First-principles data

tetragonal Mo5Ge3 (molybdenum germanide) (I4/mcm), -2.25% uniaxial strain along [110] by DFT-PBEsol => average volume per atom 14.7 Å3/atom
CsCl-type TlBr by hybrid DFT (HSE06) => calculated direct band gap 2.694 eV, harmonic mean of the directional hole effective masses 0.405 mₑ; vs observed: smallest direct gap = 3.05 eV (optical), hole mass = 0.7 m_e (cubic, polaron)
orthorhombic Mg3FeO4 (magnesium iron oxide) (Cmmm) by hybrid DFT (HSE06) (remark: not the ground state) => formation energy from the elements -2.47 eV per atom
monoclinic C4H9NO4Se (Pc), +0.8% biaxial strain in the (001) plane by rVV10 => average volume per atom 9.9 Å3/atom
monoclinic Nb2MoTe6 (niobium molybdenum telluride) (C2/m), +0.5% biaxial strain in the (100) plane by r2SCAN+D3(BJ) => average volume per atom 26.8 Å3/atom
orthorhombic TaMnIrNi intermetallic (Pmmm) by DFT-PBEsol => net spin moment 0.44 Bohr magnetons per atom
orthorhombic FeZn5 intermetallic (Cmmm) by PET-OMat-S (machine-learned potential) (remark: without LO-TO splitting) => highest optical phonon frequency at Γ 212 cm^-1
SrZnBiF (P4/nmm), +1% biaxial strain in the (001) plane by DFT (r2SCAN) => (001) out-of-plane strain -1.133 %